{"compound": "Ba3ZnP2S", "space_group": "P4/mmm", "system": "at 0.5 GPa", "method": "GGA-PBE", "remark": "without LO-TO splitting", "highest zone-center phonon frequency [cm-1]": 408}
{"compound": "4H-ZnS", "system": "strained +4.5% in shear between [11-20] and [1-100]", "method": "GGA-PBEsol", "remark": "without LO-TO splitting", "highest zone-center phonon frequency [cm-1]": 338, "observed": "unstrained ZnS (F-43m): highest zone-centre phonon = 277.5 cm⁻¹ (16 K, Raman scattering)"}
{"compound": "Pb5C4Ge", "space_group": "Imm2", "method": "PET-OMat-S (machine-learned potential)", "remark": "without LO-TO splitting", "highest zone-center phonon frequency [cm-1]": 494}
{"compound": "LiBiO3", "space_group": "R-3c, #167", "method": "SevenNet-l3i5 (machine-learned potential)", "remark": "without LO-TO splitting", "highest zone-center phonon frequency [cm-1]": 603}
{"compound": "ScTiCN", "space_group": "R3m", "method": "PET-MAD-S 1.6 (machine-learned potential)", "remark": "without LO-TO splitting", "highest zone-center phonon frequency [cm-1]": 704}
{"compound": "B2 ScRu", "space_group": "Pm-3m", "system": "at 16 GPa", "method": "TPSS", "remark": "without LO-TO splitting", "highest zone-center phonon frequency [cm-1]": 258}
{"compound": "Co2Si", "space_group": "Fm-3m, #225", "method": "GGA-PBE", "remark": "without LO-TO splitting", "highest zone-center phonon frequency [cm-1]": 414}
{"compound": "wolframite-type ScNbO4", "space_group": "P2/c, #13", "method": "GGA-PBEsol", "remark": "without LO-TO splitting", "highest zone-center phonon frequency [cm-1]": 808}
{"compound": "Mg2FeH6", "space_group": "Fm-3m, #225", "method": "MACE-MPA-0 (machine-learned potential)", "remark": "without LO-TO splitting", "highest zone-center phonon frequency [cm-1]": 1912, "observed": "highest zone-centre phonon = 1873 cm⁻¹ (Raman and inelastic neutron scattering)"}
{"compound": "β-HgS", "method": "PET-OMat-S (machine-learned potential)", "remark": "without LO-TO splitting", "highest zone-center phonon frequency [cm-1]": 154, "observed": "HgS (F-43m): highest zone-centre phonon = 177 cm⁻¹ (film, optical spectra)"}
{"compound": "W2MoO9", "space_group": "P4/mmm, #123", "method": "PET-OMat-S (machine-learned potential)", "remark": "without LO-TO splitting", "highest zone-center phonon frequency [cm-1]": 945}
{"compound": "In2SeS", "space_group": "P3m1", "system": "at 1.5 GPa", "method": "PBE+D3(BJ)", "remark": "without LO-TO splitting", "highest zone-center phonon frequency [cm-1]": 282}
{"compound": "Ca2TiSnO6", "space_group": "I4/m, #87", "method": "MACE-MPA-0 (machine-learned potential)", "remark": "without LO-TO splitting", "highest zone-center phonon frequency [cm-1]": 770}
{"compound": "TaAl", "space_group": "P4/mmm, #123", "method": "SevenNet-0 (machine-learned potential)", "remark": "without LO-TO splitting", "highest zone-center phonon frequency [cm-1]": 331}
{"compound": "CoCu3", "space_group": "Pmmm, #47", "method": "EAM (force field)", "remark": "without LO-TO splitting", "highest zone-center phonon frequency [cm-1]": 290}
{"compound": "InGaPSb", "space_group": "Pmm2, #25", "system": "biaxially strained by +2.4% in the (100) plane", "method": "GGA-PBE", "remark": "without LO-TO splitting", "highest zone-center phonon frequency [cm-1]": 276}
{"compound": "rock-salt InN", "method": "GFN1-xTB (tight binding)", "remark": "without LO-TO splitting", "highest zone-center phonon frequency [cm-1]": 257, "observed": "InN (F-43m): highest zone-centre phonon = 457 cm⁻¹ (film, Raman scattering)"}
{"compound": "WMoS4", "system": "nanosheet", "method": "Stillinger-Weber (force field)", "remark": "without LO-TO splitting", "highest zone-center phonon frequency [cm-1]": 498}
{"compound": "MgCdI4", "system": "sheet", "method": "PBE+D3", "remark": "without LO-TO splitting", "highest zone-center phonon frequency [cm-1]": 257}
{"compound": "PtGe", "space_group": "F-43m, #216", "method": "PET-OMAD-S (machine-learned potential)", "remark": "without LO-TO splitting", "highest zone-center phonon frequency [cm-1]": 236}
{"compound": "MgZnO2", "space_group": "Pmn21", "method": "GGA-PBEsol", "remark": "without LO-TO splitting", "highest zone-center phonon frequency [cm-1]": 548}
{"compound": "InGaAl2Sb4", "space_group": "Pm, #6", "method": "MACE-MPA-0 (machine-learned potential)", "remark": "without LO-TO splitting", "highest zone-center phonon frequency [cm-1]": 288}
{"compound": "Ge3Si5", "space_group": "Amm2, #38", "system": "biaxially strained by +1.5% in the (001) plane", "method": "CHGNet 0.3.0 (machine-learned potential)", "remark": "without LO-TO splitting", "highest zone-center phonon frequency [cm-1]": 360}
{"compound": "NbCu", "space_group": "P6_3/mmc, #194", "method": "PET-OMat-S (machine-learned potential)", "remark": "without LO-TO splitting", "highest zone-center phonon frequency [cm-1]": 333}